Simulation summary

## zinc-blende CdS [F-43m]
r2SCAN+D3 results
cell length a: 5.848 angstrom
observed: a = 5.82 Å (zincblende, 300 K)

## Li3Al2 [R-3m]
DFT-HSE06 results
cell length a: 4.436 angstrom
c-axis lattice parameter: 14.069 angstrom
observed: a = 4.508, c = 14.259 Å

## c-Zr3N4 [I-43d]
DFT-PBEsol results
cell length a: 6.704 angstrom
observed: a = 6.74 Å (powder)

## B2 CoAl [Pm-3m]
HSE06+D3 results
cell length a: 2.818 angstrom
observed: a = 2.86 Å (CsCl type)

## diamond cubic Si [Fd-3m]
DFT-HSE06 results
cell length a: 5.437 angstrom
observed: a = 5.431 Å (crystalline)

## perovskite BaZrS3 [Pnma]
rev-vdW-DF2 results
cell length a: 7.108 angstrom
lattice constant b: 9.980 angstrom
c-axis lattice parameter: 6.986 angstrom
observed: a = 7.061, b = 9.977, c = 7.014 Å (powder XRD, on the paper's own axes)

## B20 PdGa
HSE06+D3 results
cell length a: 4.829 angstrom
observed: a = 4.89 Å (powder X-ray diffraction)

## Ru2VGe [Fm-3m]
optB86b-vdW results
cell length a: 5.989 angstrom

## orthorhombic RbTiO(PO$_4$) [Pna2$_1$]
r2SCAN+rVV10 results
cell length a: 12.924 angstrom
lattice constant b: 6.498 angstrom
c-axis lattice parameter: 10.512 angstrom
observed: a = 12.963, b = 6.503, c = 10.562 Å (293 K, diffraction, on the paper's own axes)

## C15 HfV2 [Fd-3m]
AM05 results
cell length a: 7.218 angstrom
observed: a = 7.37 Å (hydrogen-free compound)

## V$_2$AlC MAX phase
optB88-vdW results
cell length a: 2.908 angstrom
c-axis lattice parameter: 13.088 angstrom
observed: a = 2.91, c = 13.1 Å (MAX phase, single crystal)

## Ag6Mo10O33 [P-1]
DFT-r2SCAN results
cell length a: 7.527 angstrom
lattice constant b: 8.180 angstrom
c-axis lattice parameter: 11.269 angstrom
unit cell angle ∠(b, c): 83.68 deg
angle between the a and c axes: 77.36 deg
interaxial angle gamma: 74.75 deg

## cubic SmRh$_2$ [Fd-3m]
r2SCAN+rVV10 results
cell length a: 7.523 angstrom
observed: a = 7.505 Å (diffraction)

## karrooite (MgTi2O5) [Cmcm]
PBE+D3 results
cell length a: 3.731 angstrom
lattice constant b: 9.750 angstrom
c-axis lattice parameter: 10.034 angstrom
observed: a = 3.745, b = 9.728, c = 9.99 Å (diffraction, on the paper's own axes)

## monoclinic Li$_2$In$_2$GeSe$_6$ [Cc]
SCAN results
cell length a: 12.831 angstrom
lattice constant b: 7.513 angstrom
c-axis lattice parameter: 12.764 angstrom
angle between the a and c axes: 109.86 deg
observed: a = 12.723, b = 7.453, c = 12.67 Å (single crystal, 296 K, single-crystal diffraction, on the paper's own axes)

## monoclinic Ga$_4$SnSe$_7$ [Pc]
rev-vdW-DF2 results
cell length a: 7.644 angstrom
lattice constant b: 6.719 angstrom
c-axis lattice parameter: 13.134 angstrom
angle between the a and c axes: 107.03 deg
observed: a = 7.577, b = 6.666, c = 13.023 Å (293 K, X-ray diffraction, on the paper's own axes)

## cubic LaIn$_3$ [Pm-3m]
DFT (LDA) results
cell length a: 4.656 angstrom
observed: a = 4.739 Å

## lorándite TlAsS$_2$
vdW-DF-cx results
cell length a: 6.043 angstrom
lattice constant b: 11.287 angstrom
c-axis lattice parameter: 12.150 angstrom
angle between the a and c axes: 104.46 deg

## orthorhombic Tl$_2$Cu$_2$SnS$_4$ [Ibam]
optB86b-vdW results
cell length a: 5.292 angstrom
lattice constant b: 11.382 angstrom
c-axis lattice parameter: 13.501 angstrom
observed: a = 5.379, b = 11.268, c = 13.413 Å (175 K, diffraction, on the paper's own axes)

## monoclinic CsBiGeS$_4$ [P2$_1$/c]
r2SCAN0 results
cell length a: 6.627 angstrom
lattice constant b: 7.035 angstrom
c-axis lattice parameter: 19.214 angstrom
angle between the a and c axes: 111.11 deg

## RuO2 [Pa-3]
HSEsol results
cell length a: 4.807 angstrom
observed: a = 4.859 Å (time-of-flight neutron powder diffraction)

## BaAl4Se7 [Pc]
LAK results
cell length a: 7.757 angstrom
lattice constant b: 6.641 angstrom
c-axis lattice parameter: 14.988 angstrom
angle between the a and c axes: 120.94 deg

## cubic Bi$_{12}$SiO$_{20}$ [I23]
BEEF-vdW results
cell length a: 10.336 angstrom
observed: a = 10.104 Å (cubic, 296 K)

## CsCl-type TmAu
DFT-PBEsol results
cell length a: 3.496 angstrom
observed: a = 3.52 Å (diffraction)